Compound & Symmetry & Theory & Average volume per atom [Å^3/atom] & measured \\
\hline
ordered PbZr$_{0.25}$Ti$_{0.75}$O$_{3}$ & I4mm, #107 & DFT-HSE06 & 13.8 & - \\
Mg$_{4}$BeSi$_{10}$O$_{25}$ & Cmme, #67 & DFT-r2SCAN & 14.1 & - \\
olivine-type beryllium aluminate & - & DFT-r2SCAN & 8.1 & volume = 8.12 Å³/atom (298 K, diffraction) \\
Ba$_{2}$Te$_{7}$O$_{16}$ & P1, #1 & DFT-r2SCAN & 18.4 & - \\
Sb$_{2}$SeS$_{2}$ & R$\bar{3}$m, #166 & r2SCAN+rVV10 & 25.3 & - \\
rock-salt silver bromide & Fm$\bar{3}$m, #225 & DFT-HSE06 & 24.8 & volume = 24.04 Å³/atom (diffraction) \\
Be$_{4}$HfN$_{4}$ & P$\bar{3}$m1, #164 & r2SCANh & 8.5 & - \\
Hf$_{3}$Bi & I$\bar{4}$, #82 & r2SCAN+rVV10 & 22.9 & - \\
NiCrTiS$_{4}$ & Imma, #74 & DFT-r2SCAN & 17.1 & - \\
TiVOs$_{6}$B$_{16}$ & Amm2, #38 & DFT-r2SCAN & 8.9 & - \\
CoFe2Te3 & Pmmn & DFT-r2SCAN & 26.1 & - \\
hafnium pyrophosphate (HfP$_{2}$O$_{7}$) & P2$_{1}$/c, #14 & DFT-r2SCAN & 14.3 & - \\
alpha-Ga2O3 & R-3c & r2SCAN+U & 9.6 & Ga2O3 (C2/m): volume = 10.44 Å³/atom (273 K, diffraction) \\
Ca$_{3}$ZnAl$_{6}$O$_{13}$ & R3m, #160 & DFT-r2SCAN & 14.1 & - \\
LiRuAlH$_{6}$ & R3, #146 & DFT-HSE06 & 9.3 & - \\
SiBCP & R3m & r2SCAN+rVV10 & 11.0 & - \\
9R Li & R-3m & DFT-r2SCAN & 21.1 & volume = 21.06 Å³/atom (20 K, diffraction) \\
La4Sn3 & I-43d & DFT-HSE06 & 33.9 & - \\
wurtzite boron nitride & - & DFT-r2SCAN & 5.9 & BN (F-43m): volume = 5.91 Å³/atom (diffraction) \\
LaMg$_{2}$Bi$_{2}$ & P$\bar{3}$m1, #164 & r2SCAN+rVV10 & 30.5 & - \\
bismuth orthoborate (BiBO$_{3}$) & P2$_{1}$/c, #14 & PBE0 & 13.3 & volume = 13.07 Å³/atom (diffraction) \\
Ag$_{6}$Ge$_{6}$Sb$_{5}$AsSe$_{18}$ & P1, #1 & DFT-r2SCAN & 25.5 & - \\
ordered Sn$_{0.5}$Ge$_{0.5}$O$_{2}$ & Cmmm, #65 & DFT-r2SCAN & 10.7 & - \\
Li$_{4}$ZnGa$_{2}$ & R$\bar{3}$m, #166 & DFT-r2SCAN & 14.7 & - \\